Calculated properties

1. Mo4S7Te in P3m1, neutral sulfur vacancy (site 3 of 7), cell size N_atoms = 36: HSE12 calculated widest band gap in the vicinity of the Fermi level 0.402 eV, calculated HOMO-LUMO energy gap ΔEHL 0.402 eV
2. Ga2Al3BAs6 in Pm, Pb substituting for Ga (site 2 of 2), 1 in 4: DFT-HSE06 calculated widest band gap in the vicinity of the Fermi level 0.512 eV, calculated HOMO-LUMO energy gap ΔEHL 0.000 eV
3. Ca3V2O8 in C2/m, Hf substituting for V, 1 in 8: RS-DDH (remark: doubtful) calculated widest band gap in the vicinity of the Fermi level 3.152 eV [experiment: undoped Ca3V2O8 (R3c): optical gap = 3.5 eV (fundamental absorption boundary, optical absorption)]
4. zinc aluminate spinel, scandium incorporated on the aluminum sublattice, 1 out of 16: mTASK calculated widest band gap in the vicinity of the Fermi level 6.050 eV, calculated HOMO-LUMO energy gap ΔEHL 6.050 eV
5. Ca3MnN3 in Cmcm, neutral N vacancy (6-fold site), 56-atom cell: DFT-HSE06 calculated widest band gap in the vicinity of the Fermi level 0.376 eV, calculated HOMO-LUMO energy gap ΔEHL 0.376 eV, highest spin magnetic moment among all atomic sites 2.457 μ_B
6. Ba4NiO6 in R-3c: DD-PBE0 calculated widest band gap in the vicinity of the Fermi level 2.786 eV, calculated HOMO-LUMO energy gap ΔEHL 2.786 eV
7. SnGe4SiN8 in F-43m, neutral Si-on-Ge antisite, 28-atom cell: OFR2 calculated widest band gap in the vicinity of the Fermi level 2.076 eV, calculated HOMO-LUMO energy gap ΔEHL 2.076 eV
8. CsMg3CdAs3 in Pmm2, neutral Mg-on-Cd antisite, 32-atom cell: DFT-HSE06 calculated widest band gap in the vicinity of the Fermi level 1.720 eV, calculated HOMO-LUMO energy gap ΔEHL 1.720 eV
9. CsLiHgTe2 in I-4m2: DFT (LDA) calculated widest band gap in the vicinity of the Fermi level 0.607 eV, calculated HOMO-LUMO energy gap ΔEHL 0.607 eV
10. chalcopyrite silver aluminium telluride, zinc incorporated on the silver sublattice, 1 out of 8: DFT-r2SCAN calculated widest band gap in the vicinity of the Fermi level 1.450 eV, calculated HOMO-LUMO energy gap ΔEHL 0.000 eV [experiment: undoped AgAlTe2 (I-42d): band gap = 2.27 eV (300 K, room-temperature measurement quoted from Tell et al.)]
11. ZnHfN2 in P3m1: HISS calculated widest band gap in the vicinity of the Fermi level 3.939 eV, calculated HOMO-LUMO energy gap ΔEHL 3.939 eV
12. CsRbAuP in Amm2, tellurium incorporated on the phosphorus sublattice (6-fold site), 1 out of 8: DFT-HSE06 calculated widest band gap in the vicinity of the Fermi level 1.193 eV, calculated HOMO-LUMO energy gap ΔEHL 0.000 eV
13. alpha-molybdic oxide in Pnma, palladium incorporated on the molybdenum sublattice, Pd doping level: 12.5%: DFT-HSE06 calculated widest band gap in the vicinity of the Fermi level 1.742 eV, calculated HOMO-LUMO energy gap ΔEHL 1.742 eV, net magnetic moment of the simulation cell (spin only) 2 μ_B, highest spin magnetic moment among all atomic sites 0.879 μ_B [experiment: undoped MoO3 (Pnma): optical gap = 3.05 eV (approximate)]
14. ferroelectric LN in R3c: PBE0 calculated widest band gap in the vicinity of the Fermi level 5.892 eV, calculated HOMO-LUMO energy gap ΔEHL 5.892 eV [experiment: band gap = 4.0 eV (approximate value)]
15. α-copper indium diselenide, arsenic incorporated on the indium sublattice, As doping level: 25%: DFT-r2SCAN calculated widest band gap in the vicinity of the Fermi level 0.293 eV, calculated HOMO-LUMO energy gap ΔEHL 0.293 eV [experiment: undoped CuInSe2 (chalcopyrite, I-42d): band gap = 1.04 eV (single crystal, 300 K, spectroscopic ellipsometry)]
16. CsKMgPb in Ama2, Na substituting for K, 1 in 8: evGW0@r2SCAN calculated widest band gap in the vicinity of the Fermi level 0.260 eV, calculated HOMO-LUMO energy gap ΔEHL 0.260 eV
17. Mg2RhBiO6 in R3, neutral magnesium self-interstitial, cell size N_atoms = 40: DFT-r2SCAN calculated widest band gap in the vicinity of the Fermi level 1.404 eV, calculated HOMO-LUMO energy gap ΔEHL 0.000 eV
18. Zn6SeTe5 in Cm, neutral Te vacancy (site 5 of 5), 36-atom cell: LC-ωPBE calculated widest band gap in the vicinity of the Fermi level 6.657 eV, calculated HOMO-LUMO energy gap ΔEHL 6.657 eV
19. CsLaIn2Br6 in R3, neutral Cs interstitial, 30-atom cell: PBE0 calculated widest band gap in the vicinity of the Fermi level 2.205 eV, calculated HOMO-LUMO energy gap ΔEHL 1.601 eV, net magnetic moment of the simulation cell (spin only) 1 μ_B, highest spin magnetic moment among all atomic sites 0.235 μ_B
20. Ca2NbN3 in Cmc2_1, carbon incorporated on the nitrogen sublattice (5-fold site), C doping level: 16.7%: DFT-HSE06 calculated widest band gap in the vicinity of the Fermi level 1.502 eV, calculated HOMO-LUMO energy gap ΔEHL 1.297 eV, net magnetic moment of the simulation cell (spin only) 1 μ_B, highest spin magnetic moment among all atomic sites 0.475 μ_B
21. La2SnI2 in P-3m1, neutral tin vacancy, cell size N_atoms = 35: HSE06+D3(BJ) (remark: doubtful) calculated widest band gap in the vicinity of the Fermi level 0.288 eV
22. HfGeO4 in C2/c, Ta substituting for Hf, 1 in 4: SCAN+rVV10 calculated widest band gap in the vicinity of the Fermi level 3.490 eV, calculated HOMO-LUMO energy gap ΔEHL 0.961 eV
23. K2RuO2F4 in C2/m, N substituting for O, 1 in 8: DFT-HSE06 (remark: doubtful: the cell isn't fully relaxed) calculated widest band gap in the vicinity of the Fermi level 2.402 eV, calculated HOMO-LUMO energy gap ΔEHL 2.402 eV, net magnetic moment of the simulation cell (spin only) 1 μ_B, highest spin magnetic moment among all atomic sites 0.333 μ_B
24. MgAl4O7 in C2/c, neutral magnesium self-interstitial, cell size N_atoms = 48: DSH calculated widest band gap in the vicinity of the Fermi level 4.790 eV, calculated HOMO-LUMO energy gap ΔEHL 3.792 eV